According to r²SCAN+U, CeMoF₆ (space group P312) has a volume of 16.6 Å³ per atom. At the r²SCAN+U level, Ni5CrO4(BO3)2 (space group Pmc21) shows a volume of 9.2 Å³ per atom. At the r2SCAN meta-GGA level, BaNiIn₃ (space group I4mm) shows a volume of 25.8 Å³ per atom. According to r²SCAN+rVV10, NaGeSe₂ (space group P2/m) has a volume of 25.9 Å³ per atom. According to r²SCAN+U, Na₂Mn₂O₃ (space group P4₃2₁2) has a volume of 13.5 Å³ per atom. As measured, it has a volume of 13.95 Å³/atom (293 K, diffraction). According to r2SCAN meta-GGA, ZnHfN₂ (space group I4̄2d) has a volume of 13.4 Å³ per atom. At the r2SCAN meta-GGA level, Y₆Rh₅Au (space group Cmmm) shows a volume of 20.5 Å³ per atom. According to r2SCAN meta-GGA, La4Pd5Cu2 (space group P2/m) has a volume of 22.2 Å³ per atom. According to r²SCAN+U, ordered Sr₀.₇₅Ca₀.₂₅FeO₃ (space group Amm2) has a volume of 11.3 Å³ per atom. According to r2SCAN meta-GGA, AgPdS₄ (space group P2/c) has a volume of 20.0 Å³ per atom. At the r2SCAN meta-GGA level, FePd9Ag2 (space group P4/mmm) shows a volume of 15.1 Å³ per atom. At the r2SCAN meta-GGA level, ScPd₆Ge (space group Amm2) shows a volume of 15.3 Å³ per atom. At the r²SCAN+rVV10 level, C₂₀H₁₄F₄I₂N₂O₄ (space group P1̄) shows a volume of 11.4 Å³ per atom. When it is measured, the volume is 12.37 Å³/atom (173 K, diffraction). According to r2SCAN meta-GGA, ordered Ba₀.₂Sr₀.₈H₂ (space group R3̄m) has a volume of 17.6 Å³ per atom. According to r²SCAN+rVV10, TlYbSe2 (space group R-3m) has a volume of 27.6 Å³ per atom. At the r2SCAN meta-GGA level, Pd₈GaSi₂ (space group C2/m) shows a volume of 14.6 Å³ per atom. According to r2SCAN meta-GGA, Mo2Pd3Pt2 (space group C2/m) has a volume of 15.0 Å³ per atom. According to r2SCAN meta-GGA, LaRh₃As (space group I4mm) has a volume of 18.2 Å³ per atom. At the r2SCAN meta-GGA level, Ti₂V₃W₂ (space group R3̄m) shows a volume of 15.2 Å³ per atom. According to r2SCAN meta-GGA, Sc2HfRh5B2 (space group P4/mbm) has a volume of 13.9 Å³ per atom. According to r²SCAN+rVV10, RbK₂In₃Br₆ (space group C2/m) has a volume of 36.2 Å³ per atom. According to r2SCAN meta-GGA, SrPd₃Sb₂ (space group C2/m) has a volume of 21.6 Å³ per atom. At the r2SCAN meta-GGA level, AgAu₄Sn (space group C2/m) shows a volume of 18.4 Å³ per atom. According to r2SCAN meta-GGA, Ti3Al2Sn (space group Cmmm) has a volume of 17.0 Å³ per atom. According to r²SCAN+rVV10, ZrTeS (space group P63mc) has a volume of 27.2 Å³ per atom. At the r²SCAN+rVV10 level, InV4Te8 (space group F-43m) shows a volume of 27.4 Å³ per atom. According to r2SCAN meta-GGA, TiCuZn2 (space group F-43m) has a volume of 13.6 Å³ per atom. According to r²SCAN+rVV10, TlAs₄O₆Br (space group P6/mmm) has a volume of 17.9 Å³ per atom. According to r2SCAN meta-GGA, Ta₂Nb₄C₃P₃ (space group C2/c) has a volume of 13.6 Å³ per atom. At the r2SCAN meta-GGA level, K₂Be(SO₄)₂·2H₂O (space group P2₁/c) shows a volume of 12.2 Å³ per atom. At the r²SCAN+rVV10 level, Tl₂BiScS₄ (space group P2/m) shows a volume of 24.9 Å³ per atom. At the r2SCAN meta-GGA level, ZrNiSi (space group Pnma) shows a volume of 14.8 Å³ per atom.